Computed values

Task: estimate the r2SCAN result for trigonal PbSi₂Ge₃ (P3m1, No. 156).
Answer: minimum optical phonon frequency ω_min at the Γ point (imaginary modes negative) 25.40 cm-1

Q: What does r2SCAN+D4 give for tetragonal Al₅P₂AsN₂ (I4̄m2, No. 119) (P = 3 GPa)?
A: The volume per atom is 15.5 Å3/atom.

Task: estimate the HSE06+D3(BJ) result for trigonal Nb₃S₅Se (P3m1, No. 156).
Answer: theoretical band gap 0.00 eV

Q: What does DD-PBE0 give for MgSeO4 (I-4)?
A: The theoretical smallest valence-to-conduction band gap at the same k-point is 9.481 eV.

Q: What does LDA give for RbScTe2 (R-3m)?
A: The theoretical smallest valence-to-conduction band gap at the same k-point is 1.162 eV.

Task: estimate the PBEsol result for tetragonal ScCuO₂ (P4̄2₁m, No. 113) (remark: doubtful).
Answer: ε_∞ (isotropic average) 7.332 and static refractive index n(0) averaged over directions 2.708

Task: estimate the r2SCAN result for tetragonal MgFePt₂ (P4/mmm, No. 123) ((001)-plane biaxial strain: +1%).
Answer: volume per atom 14.9 Å3/atom

Task: estimate the GFN1-xTB (tight binding) result for monoclinic Nb₆W (C2/m, No. 12).
Answer: G_H 47.43 GPa, aggregate Young's modulus Y (VRH) 124.2 GPa, ν (Hill average) 0.309, longitudinal sound velocity v_l (polycrystalline) 4.244 km/s, speed of sound (shear waves, polycrystal) 2.231 km/s and Debye temperature from elastic constants 281.1 K

Q: What does GAM give for tetragonal ZrNb₃C₄ (I4/mmm, No. 139)?
A: The formation energy is -0.06 eV per atom.

Q: What does ωB97X give for cubic Ba₃SrO₄ (Pm3̄m, No. 221) (+1.5% [110]/[001] shear strain)?
A: The theoretical band gap is 8.38 eV.

Task: estimate the PBEsol result for tetragonal Cu₂HgPbSe₄ (I4̄2m, No. 121).
Answer: formation energy -0.18 eV per atom

Task: estimate the PET-OMat-S+D3(BJ) (machine-learned potential) result for Sn2SiGeSe8 (P-1).
Answer: B_0 39 GPa

Task: estimate the PBEsol result for tetragonal NiCuSn₄ (P4/mmm, No. 123) (+2.4% [110]/[001] shear strain) (remark: without LO-TO splitting).
Answer: ω_max(Γ) 175 cm-1

Q: What does rVV10 give for trigonal Zr₂Pt₂Se₇Te (P3m1, No. 156)?
A: The volume per atom is 24.7 Å3/atom.

Q: What does PBEsol give for rhombohedral Ir₄Co (R3̄m, No. 166)?
A: The theoretical band gap is 0.00 eV.

Q: What does PBEsol give for monoclinic Fe₂Al₃Ga (C2, No. 5) ((001)-plane biaxial strain: -1%) (remark: without LO-TO splitting)?
A: The ω_max(Γ) is 490 cm-1.

Task: estimate the r2SCAN+D3(BJ) result for tetragonal MgTi₂Au₃ (P4/mmm, No. 123).
Answer: density of electronic states g(E) within roughly 0.2 eV on either side of the Fermi level 0.631 states/eV per atom, spin polarization near the Fermi level 21.69 % and largest local magnetic moment (spin contribution) 0.833 μB

Q: What does LDA give for Sc2InAlN4 (Cmmm) (-1% biaxial strain in the (100) plane)?
A: The volume per atom is 10.5 Å3/atom.

Task: estimate the PET-MAD-S 1.6 (machine-learned potential) result for SrTiPt2In (I-4m2).
Answer: volume per atom 21.7 Å3/atom

Q: What does PBEsol give for trigonal TiMo₅Al₂C₄ (P3m1, No. 156)?
A: The formation energy is -0.23 eV per atom.

Q: What does r2SCAN give for LaY2LuO6 (P3m1) (-1% biaxial strain in the (0001) plane)?
A: The lattice parameter a is 3.673 Å, the length of lattice vector c is 11.91 Å, the density ρ is 7.012 g/cm³, the average nearest-neighbour interatomic distance is 2.285 Å, the min. O–1NN distance is 2.195 Å and the maximum first-shell O–neighbour separation r_max is 3.201 Å.

Q: What does PET-OMAD-S (machine-learned potential) give for hexagonal Mo₂AuC (P6₃/mmc, No. 194)?
A: The G_H is 88.46 GPa, the aggregate Young's modulus Y (VRH) is 235.0 GPa, the C11 is 338.4 GPa, the C12 is 164.3 GPa, the C13 is 175.0 GPa and the C33 is 345.8 GPa.

Task: estimate the MACE-MPA-0 (machine-learned potential) result for hexagonal MgYZn₄ (P6/mmm, No. 191) (remark: without LO-TO splitting).
Answer: ω_max(Γ) 199 cm-1

Task: estimate the PBEsol result for double perovskite Ba₂ScNbO₆.
Answer: G_H 98.72 GPa, aggregate Young's modulus Y (VRH) 245.8 GPa, C11 299.5 GPa, C12 90.99 GPa and C44 95.19 GPa

Q: What does PBEsol+DMFT give for SrRhGe3 (I4mm) (at 5 GPa)?
A: The largest persistent d-electron local moment in the paramagnet is 0.038 μB, the highest instantaneous on-site magnetic moment of the d electrons is 1.126 μB and the m*/m_band is 1.023.

Task: estimate the vdW-DF-cx result for rhombohedral LaBr₂ (lanthanum dibromide) (R3m, No. 160) ((0001)-plane biaxial strain: +2.4%).
Answer: minimum optical phonon frequency ω_min at the Γ point (imaginary modes negative) 93.35 cm-1

Task: estimate the r2SCAN result for LaNdRh4Pt6 (Immm).
Answer: volume per atom 18.0 Å3/atom

Task: estimate the r2SCAN result for hexagonal CsZnP (P6₃/mmc, No. 194).
Answer: CBM effective mass 0.37 m_0

Task: estimate the r2SCAN result for orthorhombic Mg₂LaYSc₂Pt₄ (C222, No. 21).
Answer: density ρ 8.924 g/cm³, average nearest-neighbour interatomic distance 2.801 Å, lattice parameter a 5.898 Å, lattice parameter b 12.26 Å, length of lattice vector c 5.903 Å and mean nearest-neighbour (NN) distance of lanthanum for a coordination number of 8 3.246 Å

Q: What does HSE06+D3(BJ) give for trigonal TiVTaS₆ (P3m1, No. 156)?
A: The net magnetic moment μ is 0.11 μ_B/atom.

Q: What does PET-OMat-S (machine-learned potential) give for Zr3IrRhNiAl3 (P-6)?
A: The formation energy is -0.82 eV per atom.

Q: What does r2SCAN+rVV10 give for defect stannite zinc indium selenide?
A: The volume per atom is 26.9 Å3/atom.
When ZnIn2Se4 (I-4) is measured, the volume is 26.60 Å³/atom (diffraction).